| crystal | space group | case | experimental value | functional | remark | calculated bandgap [eV] |
|---|---|---|---|---|---|---|
| ordered MgS0.5Se0.5 | R3m, No. 160 | (11-20) surface plane, film thickness 4.1 Å | - | DFT-PBE | - | 3.26 |
| δ-Cl2Zn | - | (100) surface plane, film thickness 12.8 Å | - | PBE0@PBE | - | 5.52 |
| AsIn | - | (110) surface plane, film thickness 6.6 Å | bulk AsIn (F-43m): band gap = 0.35 eV (bulk) | HSE06+D3(BJ) | - | 1.13 |
| orthorhombic PtSi | Pnma | (001) surface, 8.9 Å film | bulk PtSi (B31, Pnma): band gap = 0 eV (a metal, no gap) | BLYP | - | 0.00 |
| SSeSn | Cm, No. 8 | ultrathin sheet, 2-layer stack | SSeSn (alloy, P-3m1): band gap = 1.59 eV (nanostructure, diffuse reflectance) | optB88-vdW | - | 0.78 |
| orthorhombic GeS | Pnma | sheet, 2 layers | GeS (Pnma): band gap = 1.6 eV (nanostructure, 60 layers, absorption edge) | rev-vdW-DF2 | - | 1.41 |
| ordered InP0.5As0.5 | Cm, No. 8 | - | - | HSE06@PBE | - | 0.80 |
| InGaSb2 | P3m1 | (11-20) surface, 6.8 Å film | bulk Ga0.5In0.5Sb (alloy, F-43m): band gap = 0.34 eV | vdW-DF-cx | - | 0.59 |
| Pd3Rb2Se4 | Fddd, No. 70 | (010) surface plane, film thickness 5.5 Å | - | DFT-PBE | - | 0.00 |
| Cd3MgTe6Zn2 | P31m, No. 157 | - | - | DFT (LDA) | - | 0.91 |
| NaS4ScY2 | C2/m, No. 12 | - | - | DFT-PBE | - | 0.00 |
| WC-type MoP | - | (11-20) surface plane, film thickness 9.6 Å | bulk MoP (P-6m2): band gap = 0 eV (a metal, no gap) | MS2 | - | 0.00 |
| hexagonal NW | P-6m2, No. 187 | (11-20) surface plane, film thickness 7.1 Å | - | PW91 | - | 0.00 |
| CoSiV | F-43m, No. 216 | - | - | hybrid DFT (HSE06) | doubtful: the run may have ended in a false, metastable or unconverged electronic or spin state | 1.44 |
| AlGa2P3 | Cmc21, No. 36 | (100) surface plane, film thickness 11.6 Å | - | DFT-PBE | - | 1.69 |
| CdMgTe4Zn2 | Pmm2, No. 25 | - | - | r²SCANh | - | 2.25 |
| La8O4SeS7 | P1 | - | - | hybrid DFT (HSE06) | - | 3.14 |
| AsLi4O6V | C2, No. 5 | - | - | AM05+U | - | 0.94 |
| ZrSiC2 | P3m1 | (11-20) surface, 5.0 Å film | - | DFT-PBEsol | - | 0.00 |
| Mo3S4Se2 | - | ultrathin sheet | - | GFN1-xTB (tight binding) | - | 1.29 |
| AlN | F-43m, No. 216 | (110) surface plane, film thickness 4.6 Å | bulk AlN (zinc blende, F-43m): band gap = 5.34 eV (indirect) | HSE06@PBE | - | 2.83 |
| ordered SrSe0.5S0.5 | P4/mmm, No. 123 | (110) surface plane, film thickness 9.3 Å | - | DFT-PBE | - | 2.48 |
| GeMg4O12SiTi2 | R3, No. 146 | - | - | DFT (LDA) | - | 3.16 |
| AgSe2Tl | R3m, No. 160 | (11-20) surface plane, film thickness 4.3 Å | bulk AgSe2Tl (phase not stated): band gap = 0.7 eV | DFT-PBEsol | - | 0.97 |